DFT results

lutetium tantalate [I-4m2] by DFT-PBE → second-order elastic constant C44 4.38 GPa
manganese telluride [Cmcm] by DFT-r2SCAN (remark: doubtful: it relaxed to a cell whose proportions differ from the given one's by over 8%) → average volume per atom 24.7 Å^3/atom [expt.: MnTe (P63/mmc): volume 24.89 Å³/atom (diffraction)]
Pd5ZnSe [P4/mmm] by MACE-MPA-0 (machine-learned potential) → ΔEf -0.31 eV per atom
InWO3 [Pm-3m], started as Pm-3m by PW91 (remark: doubtful: it includes the strain energy of another functional's geometry) → ΔEf -1.59 eV per atom
Sn2SiGe3 [P3m1], -1.5% biaxial strain in the (0001) plane by PET-OMAD-S (machine-learned potential) → strain-induced change in total energy 4.583 meV/atom, mean in-plane stress σ∥ (positive = tensile) -1.902 GPa
Cu15Al4 [P4/mmm] by DFT-r2SCAN → density of electronic states g(E) within roughly 0.4 eV on either side of the Fermi level 0.299 states/eV per atom
NaCuS [P4/nmm], +3% biaxial strain in the (001) plane by WC (remark: doubtful: the gap is so narrow that the bands may be inverted) → electron effective mass m* 0.09 mₑ
CdZn5S3Se3 [Cm], -0.5% biaxial strain in the (001) plane by SevenNet-0 (machine-learned potential) → strain-induced change in total energy 0.308 meV/atom, mean in-plane stress σ∥ (positive = tensile) -0.433 GPa
cubic LaAlO3 [Pm-3m], +3% uniaxial strain along [110] by DFT-PBE → electron effective mass m* 0.57 mₑ
InBAl2As4 [Pm] by DFT-r2SCAN → computed lowest direct band-gap energy E_dir 0.821 eV
Ta2O5 [Cmmm], -1% biaxial strain in the (010) plane by DFT-PBEsol → mh* (harmonic average over directions) 2.049 mₑ, strain-induced change in total energy 4.647 meV/atom, mean in-plane stress σ∥ (positive = tensile) -5.441 GPa
cadmium iodide, ultrathin sheet by rSCAN → mh* (harmonic average over directions) 0.755 mₑ
chromium monosilicide [F-43m] by MACE-MPA-0 (machine-learned potential) → ΔE (vs. P213 phase) 1309 meV/atom
AlB3N2As2 [Pmm2] by rev-vdW-DF2 → electron effective mass m* 0.48 mₑ
B2S2Te [I4_1md] by DFT-PBEsol → electron effective mass m* 0.89 mₑ
zinc-blende GaSb [F-43m] by RPBE+D3 → average volume per atom 29.5 Å^3/atom